Calculated properties

Formula, Space group, System, Method, Volume [Å³ per atom], measured
LaBr2, R3m, +2.4% biaxial strain in the (0001) plane, vdW-DF3-opt1, 33.4, unstrained LaBr2 (P63/mmc): volume = 33.71 Å³/atom (diffraction)